{"formula": "Cs2SnGeBr6", "sg": "P4/m", "xc": "DFT (LDA)", "calculated lowest direct band-gap energy E_dir [eV]": 0.216, "lab value": "Cs2SnGeBr6 (alloy, Pm-3m): band gap 1.9 eV (diffuse reflectance)"}
{"formula": "YAlPAs", "sg": "R3m", "case": "constrained to the InAlPAs lattice", "xc": "DFT-PBE", "calculated lowest direct band-gap energy E_dir [eV]": 1.784}
{"formula": "Cs2Sn2Br3I3", "sg": "Pmmm", "case": "+1.5% biaxial strain in the (001) plane", "xc": "HSE06@PBE", "calculated lowest direct band-gap energy E_dir [eV]": 1.078, "lab value": "unstrained Cs2Sn2Br3I3 (alloy, Pm-3m): band gap 1.56 eV (diffuse reflectance)"}
{"formula": "MgGe2TiO5", "sg": "P3m1", "case": "at p = 0.5 GPa", "xc": "optB86b-vdW", "remark": "doubtful: the gap is so narrow that the bands may be crossed or inverted", "calculated lowest direct band-gap energy E_dir [eV]": 0.104}